DFT-PBEsol gives intermetallic Au2CuIn (No. 47) an average DOS within approximately ±0.2 eV of the Fermi level of 0.293 states/eV per atom and an average Fermi velocity of 11.19 10⁵ m/s.

DFT-r2SCAN gives ordered Ge0.5Si1.5C3 (No. 8) ((010) plane strained biaxially by +2.4%, remaining dimensions unchanged) an average DOS within approximately ±0.2 eV of the Fermi level of 0.119 states/eV per atom and a mean in-plane stress (negative in compression) of 10.54 GPa.

DFT-PBEsol gives MgCdZn2O4 (P4mm) an average DOS within approximately ±0.2 eV of the Fermi level of 0.076 states/eV per atom.

DFT (LDA) gives molybdenum rhenium selenide (MoReSe4) (No. 187) (under an applied pressure of 4.5 GPa) an average DOS within approximately ±0.2 eV of the Fermi level of 0.468 states/eV per atom.

AM05 gives CrRuCN (No. 160) an average DOS within approximately ±0.2 eV of the Fermi level of 0.807 states/eV per atom, an average Fermi velocity of 1.673 10⁵ m/s, a spin polarization near EF of 48.69 % and a largest single-site spin moment (m_max) of 1.759 μ_B.

DFT-PBEsol predicts that RuNiAl4 (R-3m) (on the lattice of RuNiSi4) has an average DOS within approximately ±0.2 eV of the Fermi level of 0.498 states/eV per atom.

r2SCAN+rVV10 predicts that nisbite (NiSb2) ((010) plane strained biaxially by +1.6%, remaining dimensions unchanged) has an average DOS within approximately ±0.2 eV of the Fermi level of 0.396 states/eV per atom.

GFN1-xTB (tight binding) predicts that Si5C3 (No. 160) (under an applied pressure of 3 GPa) (remark: doubtful: it relaxed to a cell whose proportions differ from the given one's by over 8%) has an average DOS within approximately ±0.2 eV of the Fermi level of 0.306 states/eV per atom.

DFT-r2SCAN predicts that intermetallic VPb3 (No. 223) has an average DOS within approximately ±0.2 eV of the Fermi level of 0.613 states/eV per atom, a spin polarization near EF of 11.82 % and a largest single-site spin moment (m_max) of 2.842 μ_B.

DFT (LDA) predicts that intermetallic NbRuIrCo (No. 47) has an average DOS within approximately ±0.2 eV of the Fermi level of 0.839 states/eV per atom and an average Fermi velocity of 4.160 10⁵ m/s.

DFT (LDA) gives SrTaNb2O6 (Amm2) (remark: doubtful) an average DOS within approximately ±0.2 eV of the Fermi level of 0.330 states/eV per atom.

DFT-r2SCAN predicts that V2CSi (No. 166) (lattice fixed to that of Nb2CSi) has an average DOS within approximately ±0.2 eV of the Fermi level of 1.032 states/eV per atom and an average Fermi velocity of 2.923 10⁵ m/s.

MS2 gives an ultrathin sheet of HfSiTe (in-plane strain: +0.5%, biaxial) (remark: doubtful) an average DOS within approximately ±0.2 eV of the Fermi level of 0.299 states/eV per atom.

DFT-PBEsol predicts that intermetallic Co2NiCu2 (No. 44) has an average DOS within approximately ±0.2 eV of the Fermi level of 1.075 states/eV per atom, a spin polarization near EF of -69.08 % and a largest single-site spin moment (m_max) of 1.622 μ_B.

DFT (LDA) gives Sb4As3I3 (No. 12) ((001) plane strained biaxially by +2%, remaining dimensions unchanged) an average DOS within approximately ±0.2 eV of the Fermi level of 0.447 states/eV per atom, an E_strain of 7.051 meV/atom and a mean in-plane stress (negative in compression) of 1.824 GPa.

DFT (LDA) gives L12 Ni3Fe (No. 221) an average DOS within approximately ±0.2 eV of the Fermi level of 0.817 states/eV per atom, an average Fermi velocity of 2.682 10⁵ m/s, a spin polarization near EF of -60.23 % and a largest single-site spin moment (m_max) of 2.753 μ_B. Experimentally, it has an ordered moment of 3.1 μB (single crystal, for Fe, 300 K, atomically ordered, neutron scattering).

DFT (LDA) gives In4AlPSb4 (No. 99) (under an applied pressure of 8 GPa) (remark: doubtful) an average DOS within approximately ±0.2 eV of the Fermi level of 0.478 states/eV per atom.

SCAN predicts that intermetallic TaMoCo6 (No. 187) has an average DOS within approximately ±0.2 eV of the Fermi level of 0.862 states/eV per atom.

DFT-PBEsol gives copper zinc sulfide (CuZnS2) (No. 156) ((0001) in-plane biaxial strain of +1%) an average DOS within approximately ±0.2 eV of the Fermi level of 0.467 states/eV per atom, an average Fermi velocity of 3.966 10⁵ m/s, an E_strain of 1.688 meV/atom and a mean in-plane stress (negative in compression) of 1.476 GPa.

DFT-PBE gives CoNi2TeO6 (No. 146) (shear strain of +4.5% between the [11-20] and [0001] directions) (remark: doubtful) an average DOS within approximately ±0.2 eV of the Fermi level of 0.210 states/eV per atom, a spin polarization near EF of -96.00 % and an E_strain of 4.954 meV/atom.

DFT-PBE gives TiTaNbN3 (Imm2) (-0.5% uniaxial strain along [010]) an average DOS within approximately ±0.2 eV of the Fermi level of 0.431 states/eV per atom, an E_strain of 0.613 meV/atom and an applied uniaxial stress (σ > 0 for tension) of -3.195 GPa.

rSCAN gives a sheet of Nb3Se4 (on the lattice of Bi3Se4) an average DOS within approximately ±0.2 eV of the Fermi level of 0.918 states/eV per atom.

PBE+D3(BJ) predicts that TaNb2Se6 (C2/m) (+3% biaxial strain in the (001) plane, other dimensions held) has an average DOS within approximately ±0.2 eV of the Fermi level of 0.521 states/eV per atom, an E_strain of 18.37 meV/atom and a mean in-plane stress (negative in compression) of 4.505 GPa.

DFT-PBE gives double perovskite Ba2FeMoO6 (No. 225) an average DOS within approximately ±0.2 eV of the Fermi level of 0.185 states/eV per atom, a spin polarization near EF of -100 % and a largest single-site spin moment (m_max) of 4.239 μ_B. When Ba2FeMoO6 (Fm-3m) is measured, the ordered moment is 4.1 μB (for Fe, 10 K, neutron powder diffraction).

DFT-PBE predicts that ruthenium lead silicide (Ru4Pb3Si) (No. 146) (lattice fixed to that of Ru4Ge3Si) has an average DOS within approximately ±0.2 eV of the Fermi level of 0.620 states/eV per atom.

DFT-PBE gives scandium tantalum iridium boride (ScTaIr6B) (No. 216) an average DOS within approximately ±0.2 eV of the Fermi level of 0.376 states/eV per atom.

DFT-PBEsol predicts that Hf2S (P63/mmc) (-2.4% biaxial strain in the (0001) plane) has an average DOS within approximately ±0.2 eV of the Fermi level of 0.470 states/eV per atom, an E_strain of 17.12 meV/atom and a mean in-plane stress (negative in compression) of -6.032 GPa.

vdW-DF-cx gives HfWSi4 (Amm2) an average DOS within approximately ±0.2 eV of the Fermi level of 0.453 states/eV per atom.

RPBE predicts that SbGaN2 (No. 115) has an average DOS within approximately ±0.2 eV of the Fermi level of 0.380 states/eV per atom and an average Fermi velocity of 4.178 10⁵ m/s.

WC gives NiSi2 (Fm-3m) (at 8 GPa) an average DOS within approximately ±0.2 eV of the Fermi level of 0.293 states/eV per atom and an average Fermi velocity of 6.494 10⁵ m/s.

DFT-r2SCAN gives iron nickel boride (FeNiB2) (No. 38) (uniaxially strained by -1% along [010]) an average DOS within approximately ±0.2 eV of the Fermi level of 0.265 states/eV per atom, an average Fermi velocity of 4.651 10⁵ m/s, a spin polarization near EF of 19.43 % and a largest single-site spin moment (m_max) of 1.434 μ_B.

DFT-PBEsol predicts that an ultrathin sheet of SbNbTe4 (uniaxially strained in-plane by +3%, normal to a shortest lattice vector, remaining dimensions unchanged) has an average DOS within approximately ±0.2 eV of the Fermi level of 0.674 states/eV per atom and a σ2D (uniaxial, tensile positive) of 1.115 N/m.